First-principles data

According to SevenNet-l3i5 (machine-learned potential), Ba₂SrCaSe₃S in P1 has a shear sound speed (polycrystalline) of 2.152 km/s and a Θ_D (elastic) of 224.7 K.

According to GGA-PBEsol, Fe₆AlGaSi₄ in P6/mmm has a shear sound speed (polycrystalline) of 4.276 km/s and a Θ_D (elastic) of 601.0 K.

According to SevenNet-0 (machine-learned potential), AuCu₂GeTe₄ in P1 has a shear sound speed (polycrystalline) of 1.003 km/s and a Θ_D (elastic) of 111.7 K.

According to optB88-vdW, GaSiP in R3m has a shear sound speed (polycrystalline) of 4.002 km/s and a Θ_D (elastic) of 478.6 K.

According to PET-OMat-S (machine-learned potential), Mg₃ZnSeS₂Te in C2 has a shear sound speed (polycrystalline) of 2.369 km/s and a Θ_D (elastic) of 268.0 K.

According to SevenNet-0 (machine-learned potential), CuCdGaS₃ in Cc (P1 ordered phase, 71% dissimilar pairs) has a shear sound speed (polycrystalline) of 2.208 km/s and a Θ_D (elastic) of 266.4 K.

At the r²SCAN level, CrFe₅Ga₂ in I4/mmm (remark: doubtful: it relaxed to a cell whose proportions differ from the given one's by over 8%) shows a shear sound speed (polycrystalline) of 2.718 km/s and a Θ_D (elastic) of 392.7 K.

According to GGA-PBEsol, Ti in Fm-3m has a shear sound speed (polycrystalline) of 2.791 km/s and a Θ_D (elastic) of 365.8 K. Measurements on Ti (P63/mmc) find a transverse speed of sound of 3.12 km/s (at room temperature). Measurements on Ti (α, P63/mmc) find a Debye temperature of 420 K (calorimetric).

At the r²SCAN level, NbMn₈Fe₃ in P3m1 (remark: doubtful: it relaxed to a cell whose proportions differ from the given one's by over 8%) shows a shear sound speed (polycrystalline) of 3.330 km/s and a Θ_D (elastic) of 453.1 K.

According to r²SCAN, Y₂ScAlN₄ in C2/m has a shear sound speed (polycrystalline) of 4.680 km/s and a Θ_D (elastic) of 670.4 K.

According to SevenNet-l3i5 (machine-learned potential), Pt₂Ni₉Ge in I4/mmm (I4/mmm ordered phase, 67% dissimilar pairs) has a shear sound speed (polycrystalline) of 2.452 km/s and a Θ_D (elastic) of 360.0 K.

According to r²SCAN, Ga2Al4Sb3As3 in P3m1 has a shear sound speed (polycrystalline) of 2.905 km/s and a Θ_D (elastic) of 324.5 K.